Calculated properties

InBi (I4/m)
functional: DFT-HSE06
volume: 30.2 A^3/atom
lab value: InBi (P4/nmm): volume = 29.88 Å³/atom (diffraction)

Cu2CdSiS2Te2 (Fmm2)
functional: HISS+SOC
volume: 23.4 A^3/atom

MgHfNi2 (Cmmm)
functional: SevenNet-l3i5 (machine-learned potential)
volume: 15.6 A^3/atom

InAl2GaAs2Sb2 (Pm)
functional: PET-OMAD-S (machine-learned potential)
volume: 27.1 A^3/atom

Cu2In2SnSb (P-4m2)
functional: HISS
volume: 21.9 A^3/atom

Ca2TeI2 (R-3m)
functional: optB88-vdW
volume: 37.3 A^3/atom

GaAl2P3 (Imm2)
functional: DFT-PBEsol
volume: 20.4 A^3/atom

In4NSb3 (R3m)
functional: r2SCAN+SOC
volume: 30.0 A^3/atom